DFT results

ScSi3 (Pm-3m) was studied in DFT (LDA), where its calculated bandgap equals 0.0 eV.
hexagonal InLiO2 (P63/mmc) was studied in MACE-MPA-0 (machine-learned potential), where its volume equals 14 Å^3/atom.
trigonal MoSiC2 (P3m1) was studied in PET-OMat-S (machine-learned potential), where its Hill shear modulus equals 65.72 GPa, its VRH-averaged elastic modulus E equals 178.2 GPa, its elastic modulus C11 equals 298.4 GPa, its elastic modulus C12 equals 148.5 GPa, its elastic modulus C13 equals 142.9 GPa and its elastic modulus C33 equals 398.9 GPa.
Measurements on Fe2O3 (C2/c) find a volume of 10.07 Å³/atom (293 K, diffraction). rhombohedral Fe2O3 (R-3c) was studied in DFT (LDA) (remark: not the ground state), where its volume equals 8 Å^3/atom.
In experiments on unstrained Ga0.5In0.5As (alloy, F-43m), the band gap is 0.75 eV. CuAu-I ordered InGaAs2 (P-4m2) (+1.5% biaxial strain in the (001) plane) was studied in revPBE, where its calculated bandgap equals 0.0 eV.
TaZrC2 (R-3m) was studied in DFT-PBEsol (remark: without LO-TO splitting), where its highest-frequency Γ mode without LO–TO splitting equals 695 cm-1.
A nanosheet of GaS (biaxially strained in plane by +1.2%) was studied in r2SCAN+D4, where its electron affinity (EA) equals 3.6 eV.
Experiment gives GaP0.5As0.5 (alloy, F-43m) a band gap of 2.0 eV (300 K). trigonal ordered GaP0.5As0.5 (P3m1) was studied in PBE+D3, where its calculated bandgap equals 0.8 eV.